Simulation summary

Crystal & Space group & Case & Theory & Remark & Result & experimental value \\
\hline
Pb3Si2 & R-3m & - & DFT-HSE06 & - & heat of formation 0.40 eV/atom & - \\
FeCo$_4$ & R$\bar{3}$m & - & DFT-PBEsol & - & lowest zone-center optical phonon frequency (negative if imaginary) 79.26 cm⁻¹ & - \\
RhCuTe4 & P2/m & +0.8% uniaxial strain along [100] & HSEsol & - & DOS near E$_F$ (about ±0.2 eV) 0.238 states/eV per atom & - \\
Zn4S2SeTe & R3m & - & PET-MAD-S 1.6 (machine-learned potential) & - & heat of formation -0.83 eV/atom & - \\
Hf$_2$TaV$_3$C$_4$ & C2 & - & r²SCAN+D3(BJ) & - & cell volume per atom 12.3 Å³/atom & - \\
TaIr5 & Cmmm & - & SevenNet-0 (machine-learned potential) & without LO-TO splitting & highest phonon wavenumber at q = 0 (without LO–TO splitting) 153 cm⁻¹ & - \\
AgAuAl$_2$S$_4$ & I$\bar{4}$ & - & DFT-HSE06 & - & theoretical bandgap 2.46 eV & - \\
TaW$_3$Mo$_4$ & Pmmm & (100) in-plane biaxial strain of +1.5%, no out-of-plane cell relaxation & DFT-PBEsol & - & lowest zone-center optical phonon frequency (negative if imaginary) 95.54 cm⁻¹ & - \\
SiO2 & Pbca & - & HSE12 & - & theoretical direct band gap 8.625 eV & SiO2 (P42/mnm): optical gap = 8.75 eV (single crystal, 290 K, optical absorption threshold) \\
ordered RbMg$_{0.5}$Hg$_{0.5}$F$_3$ & Fm$\bar{3}$m & - & WC & - & cell volume per atom 15.8 Å³/atom & - \\
La$_2$Pt$_4$ZnAg$_3$ & C222 & +1% equibiaxial strain in (100) & DFT-r2SCAN & - & distance from zinc to the furthest atom in its first coordination sphere 2.848 angstrom; out-of-plane strain ε$_⊥$ for the (100) orientation -1.033 % & - \\
Ba2GaAl7 & P-4m2 & - & DFT-PBEsol & without LO-TO splitting & highest phonon wavenumber at q = 0 (without LO–TO splitting) 347 cm⁻¹ & - \\
CsMgAgO$_2$ & Cmme & - & DFT-r2SCAN & - & D$_{calc}$ 5.110 g/cm³; average nearest-neighbor distance 2.232 angstrom; lattice parameter along the a axis 5.547 angstrom; lattice constant b 12.56 angstrom; c-axis lattice parameter 5.543 angstrom; average distance from the O site to its 3 nearest neighbors 2.028 angstrom & - \\
ZnGaAlS$_2$O$_2$ & C2 & -1% equibiaxial strain in (001) & B1WC & - & theoretical bandgap 2.58 eV & - \\
AlB2-type HfB$_2$ & - & +2% [1$\bar{1}$00] uniaxial strain, lateral dimensions fixed & DFT-r2SCAN & without LO-TO splitting & highest phonon wavenumber at q = 0 (without LO–TO splitting) 804 cm⁻¹ & - \\
gahnite (ZnAl$_2$O$_4$) & - & - & DFT-PBEsol & - & heat of formation -2.70 eV/atom & formation enthalpy = -2071.1 kJ/mol (cubic, 298 K) \\
YCd & R$\bar{3}$m & - & DFT-r2SCAN & - & lattice parameter along the a axis 5.286 angstrom; c-axis lattice parameter 6.476 angstrom; D$_{calc}$ 6.399 g/cm³; average nearest-neighbor distance 3.237 angstrom; average distance between Y and its 8 nearest neighbours 3.237 angstrom & - \\
Zn$_3$Sn$_3$SbP$_5$ & Cm & - & DFT-r2SCAN & - & average distance between P and its 4 nearest neighbours 2.488 angstrom; average distance between Sb and its 4 nearest neighbours 2.627 angstrom & - \\
wurtzite BP & P63mc & - & WC & - & theoretical direct band gap 2.736 eV & BP (F-43m): smallest direct gap = 4.25 eV (film, photo- and electroreflectance) \\
Rb & I4/mmm & - & WC & - & DOS near E$_F$ (about ±0.2 eV) 0.910 states/eV per atom; Fermi velocity averaged over the Fermi surface 7.416 10⁵ m/s & - \\
Mo3Ta2NbC6 & P-3m1 & - & HSE12+SOC & - & DOS near E$_F$ (about ±0.4 eV) 0.334 states/eV per atom & - \\
AgCuBi & I4mm & - & PET-OMAD-S (machine-learned potential) & - & bulk modulus K 84 GPa & - \\
SrPd2In & P63/mmc & -0.5% uniaxial strain along [11-20] & DFT-PBEsol & - & cell volume per atom 22.9 Å³/atom & - \\
Pt3Cd & Pm-3m & +0.8% biaxial strain in the (001) plane & r²SCAN+SOC & - & DOS near E$_F$ (about ±0.2 eV) 0.881 states/eV per atom; Fermi velocity averaged over the Fermi surface 3.890 10⁵ m/s; strain-induced change in total energy 1.188 meV per atom; average in-plane stress (tensile positive) 1.441 GPa & - \\